DFT-LDA predicts that Ag substituting for Zn in Rb4CdZnSn2 [C2/m] (1 in 4) (remark: doubtful: the moment doesn't fit the electron count, so bands are partly filled on this k-mesh) has a computed widest gap near the Fermi level of 0.212 eV and a computed gap between filled and empty levels of 0.000 eV.
LAK predicts that Rh substituting for Ta in KTaO3 [Pm-3m] (1 in 8) has a computed widest gap near the Fermi level of 1.354 eV and a computed gap between filled and empty levels of 0.000 eV. Experimentally, undoped KTaO3 (Pm-3m) has a band gap of 3.5 eV (powder, diffuse reflectance).
HISS gives a neutral Cu interstitial in NbVI6 [P-31m] (24-atom cell) (remark: doubtful) a computed widest gap near the Fermi level of 0.736 eV and a net spin moment of the cell of 5 μB.
HSE06 hybrid DFT predicts that Pb substituting for Hf in cotunnite HfO2 [Pnma] (1 in 8) has a computed widest gap near the Fermi level of 2.930 eV and a computed gap between filled and empty levels of 2.930 eV. In experiments on undoped HfO2 (phase not stated), the band gap is 5.8 eV.
HSE06 hybrid DFT gives a Si atom occupying a Sn lattice site (Si_Sn) in SrSnO3 [Cmcm] (1 in 6) a computed widest gap near the Fermi level of 3.852 eV and a computed gap between filled and empty levels of 3.852 eV. As measured, undoped SrSnO3 (perovskite, Pnma) has an optical gap of 4.06 eV.
HSE06 hybrid DFT predicts that H substituting for O in ZnO [F-43m] (25% H) has a computed widest gap near the Fermi level of 3.236 eV and a computed gap between filled and empty levels of 0.000 eV. When undoped ZnO (zinc blende, F-43m) is measured, the band gap is 3.27 eV.
LC-ωPBE predicts that a N atom occupying an O lattice site (N_O) (site 4 of 4) in CsBiNb2O7 [Pmc21] (1 in 28) (remark: doubtful) has a computed widest gap near the Fermi level of 7.346 eV.
HSE06 hybrid DFT gives a Ge atom occupying a Si lattice site (Ge_Si) (4-fold site) in Co3Si7 [Im-3m] (1 in 28) a computed widest gap near the Fermi level of 0.434 eV and a computed gap between filled and empty levels of 0.434 eV.
HSE06 hybrid DFT gives a Zr atom occupying a Sn lattice site (Zr_Sn) in ilmenite CdSnO3 [R-3] (12.5% Zr) a computed widest gap near the Fermi level of 3.056 eV and a computed gap between filled and empty levels of 3.056 eV. Experimentally, undoped CdSnO3 (ilmenite, R-3) has a band gap of 3.07 eV.
r2SCAN meta-GGA gives Mg3CdZn2Te6 [Cm] a computed widest gap near the Fermi level of 1.974 eV and a computed gap between filled and empty levels of 1.974 eV.
r2SCANh predicts that a neutral Pb interstitial (Pb_i) in Pb2Se5 [P1] (35-atom cell) has a computed widest gap near the Fermi level of 1.155 eV and a computed gap between filled and empty levels of 1.155 eV.
HSE06 hybrid DFT gives CsMgAgSe2 [C2/m] a computed widest gap near the Fermi level of 3.083 eV and a computed gap between filled and empty levels of 3.083 eV.
HSE06 hybrid DFT predicts that CoI2O6 [P21] has a computed widest gap near the Fermi level of 4.009 eV, a computed gap between filled and empty levels of 4.009 eV and a largest spin moment on one atom of 2.711 μB. As measured, it has a band gap of 3.7 eV (powder, optical absorption edge).
HSE06 hybrid DFT gives a neutral vacancy on the O sublattice (V_O) (4-fold site) in Na2Li2IrO4 [C2/m] (27-atom cell) (remark: doubtful) a computed widest gap near the Fermi level of 0.788 eV.
HSE06 hybrid DFT gives a neutral vacancy on the Sb sublattice (V_Sb) in Ga3As2Sb [P-4m2] (24-atom cell) a computed widest gap near the Fermi level of 0.260 eV and a computed gap between filled and empty levels of 0.000 eV.
rSCAN gives As substituting for N in CaBe2N2 [I4/mcm] (1 in 16) a computed widest gap near the Fermi level of 2.314 eV and a computed gap between filled and empty levels of 2.314 eV.
r2SCANh gives a Ga atom occupying a Pd lattice site (Ga_Pd) in BaPdCl4 [Pbcn] (1 in 4) (remark: doubtful) a computed widest gap near the Fermi level of 1.287 eV.
HSE06 hybrid DFT gives a two-dimensional structure of NbS2H a computed widest gap near the Fermi level of 3.216 eV and a computed gap between filled and empty levels of 3.216 eV.
CAM-B3LYP predicts that a neutral vacancy on the S sublattice (V_S) (site 3 of 8) in ordered Cd0.75Zn0.25S [Pm] (32-atom cell) has a computed widest gap near the Fermi level of 4.367 eV and a computed gap between filled and empty levels of 4.367 eV.
RS-DDH predicts that a Ti atom occupying a Bi lattice site (Ti_Bi) in rhombohedral Bi2Se3 [R-3m] (1 in 14) (remark: doubtful: the step to a band edge, which was taken from another method's bands, may not hold here) has a computed widest gap near the Fermi level of 0.690 eV. In the lab, undoped Bi2Se3 (rhombohedral, R-3m) shows a band gap of 0.3 eV (single crystal).
r2SCAN meta-GGA predicts that NaO2Cl [C2/c] has a computed widest gap near the Fermi level of 2.947 eV and a computed gap between filled and empty levels of 2.947 eV.
HSE06 hybrid DFT predicts that neutral Ga on the Na site (Ga_Na) in NaGaBr4 [Pnma] (24-atom cell) has a computed widest gap near the Fermi level of 4.080 eV and a computed gap between filled and empty levels of 4.080 eV.
SOGGA gives an Al atom occupying a Ge lattice site (Al_Ge) in Li2ZnGeS4 [Pc] (1 in 8) a computed widest gap near the Fermi level of 2.685 eV and a computed gap between filled and empty levels of 0.000 eV. In experiments on undoped Li2ZnGeS4 (β, monoclinic, Pc), the band gap is 3.49 eV.
HSE06 hybrid DFT gives a neutral S vacancy (site 4 of 5) in a sheet of W3Mo2S10 (30-atom cell) a computed widest gap near the Fermi level of 1.534 eV and a computed gap between filled and empty levels of 1.534 eV.
r2SCAN+rVV10 gives a neutral vacancy on the Te sublattice (V_Te) (site 5 of 5) in ordered MoSe0.75Te1.25 [Pm] (24-atom cell) a computed widest gap near the Fermi level of 0.295 eV and a computed gap between filled and empty levels of 0.295 eV.
r2SCAN0 predicts that Cr substituting for Ru in BaLaNiRuO6 [I-4] (1 in 4) (remark: doubtful) has a computed widest gap near the Fermi level of 2.813 eV.
HSE06 hybrid DFT predicts that a neutral N vacancy (site 3 of 6) in YSc4InN6 [P3m1] (36-atom cell) has a computed widest gap near the Fermi level of 0.939 eV and a computed gap between filled and empty levels of 0.000 eV.
HSE06 hybrid DFT gives Br substituting for F in SrCuSF [P4/nmm] (1 in 8) a computed widest gap near the Fermi level of 2.797 eV and a computed gap between filled and empty levels of 2.797 eV. In the lab, undoped SrCuSF (P4/nmm) shows a band gap of 3.1 eV.
HISS gives a neutral vacancy on the S sublattice (V_S) in Pb6S2Se3Te [P-3m1] (36-atom cell) a computed widest gap near the Fermi level of 0.567 eV and a computed gap between filled and empty levels of 0.567 eV.
MS1 predicts that P4N6O [Pnnm] has a computed widest gap near the Fermi level of 5.119 eV and a computed gap between filled and empty levels of 5.119 eV.
HSE06 hybrid DFT predicts that a neutral Ca vacancy (6-fold site) in Ca2Rh3AgO8 [R3m] (56-atom cell) (remark: doubtful: the run may have ended in a false, metastable or unconverged electronic or spin state) has a computed widest gap near the Fermi level of 0.432 eV, a computed gap between filled and empty levels of 0.000 eV, a net spin moment of the cell of 4 μB and a largest spin moment on one atom of 0.553 μB.
HISS gives an O atom occupying a Ge lattice site (O_Ge) in pyrite-type GeN2 (1 in 16) a computed widest gap near the Fermi level of 2.739 eV and a computed gap between filled and empty levels of 1.063 eV.